Simulation summary

crystal  space group  theory  remark  heat of formation [eV/atom]  expt.
Mg2Cd2ZnTe5  Imm2, No. 44  r²SCAN  -  -0.75  -
Pd6AgAu3Sb2  Cm, No. 8  PET-MAD-S 1.6 (machine-learned potential)  -  -0.25  -
MgTiRhIn  F-43m, No. 216  PBEsol  -  -0.39  -
NiCo2GeSi2  P4mm, No. 99  r²SCAN  -  -0.19  -
LuSnSbTe4  R3m, No. 160  r²SCAN  doubtful: it includes the strain energy of another functional's geometry  -0.66  -
BeCd6SeTe6  R3m, No. 160  HSE06  -  -0.53  -
ScPd2Zn3  P6/mmm, No. 191  PBEsol  -  -0.57  -
LiCuGa2Se4  I-42m, No. 121  PBEsol  -  -0.65  -
Ca2Pd3Ga  R-3m  AM05  doubtful: it includes the strain energy of another functional's geometry  -0.76  -
Au3BiS4  I-42m, No. 121  mBEEF  doubtful: it includes the strain energy of another functional's geometry  0.09  -
ordered Ti2Se0.5S0.5  P-6m2, No. 187  r²SCAN  -  -0.96  -
ordered Ca0.25Sr0.75S  Cmmm, No. 65  TM  doubtful: it includes the strain energy of another functional's geometry  -2.28  -
Au2CuIn2Sn  R3m, No. 160  PBEsol  -  -0.11  -
Mg4BiSbN6  Cm, No. 8  r²SCAN  doubtful: two programs disagree under PBEsol  -0.36  -
NbTiSiGe3  C2, No. 5  r²SCAN  -  -0.39  -
Tl2HSCl  P4mm, No. 99  LDA  -  -0.55  -
ordered Si0.25Ge0.75C  Pm, No. 6  r²SCAN  -  0.88  -
WMoSSe3  P3m1, No. 156  LAK  doubtful: it includes the strain energy of another functional's geometry  -0.64  -
ordered PbGe0.5Si0.5  I2_12_12_1, No. 24  PET-OMAD-S (machine-learned potential)  -  0.29  -
Zn4Hf4BiSb3  I4mm, No. 107  PBEsol  -  -0.31  -
NbIrZn  Cmcm, No. 63  MACE-MPA-0 (machine-learned potential)  -  -0.44  -
AlSnSe3  P-31m  r²SCAN+D3(BJ)  -  -0.57  -
GeBi4STe6  P-3m1, No. 164  r²SCAN+rVV10  -  -0.26  -
Ga4AlP2BiSb2  Cm, No. 8  PET-MAD-S 1.6 (machine-learned potential)  -  -0.27  -
SrPbO3  C2/m  SevenNet-l3i5+D3(BJ) (machine-learned potential)  -  -1.78  SrPbO3 (Pnma): formation enthalpy -949.4 kJ/mol (powder, 298.15 K, isoperibol solution calorimetry in 6M HCl)
Hf2ZrSeTe5  P3m1, No. 156  HSE06+D3(BJ)  -  -1.10  -
K5H3F2  C2/m, No. 12  LDA  doubtful: it includes the strain energy of another functional's geometry  -1.34  -
NbAl2Mn3  P4/mmm, No. 123  HSE06  -  -0.08  -
Te4Sb3AsSe2  Cm, No. 8  r²SCAN+D4+SOC  -  -0.14  -
Nb4Co4Ga2BiSb  I-4, No. 82  r²SCAN+rVV10  -  -0.30  -
CaRuRhAs2  I-4m2, No. 119  PET-MAD-S 1.6 (machine-learned potential)  -  -0.81  -
Li5AuO4  C2/m, No. 12  MACE-MPA-0+D3(BJ) (machine-learned potential)  -  -1.70  -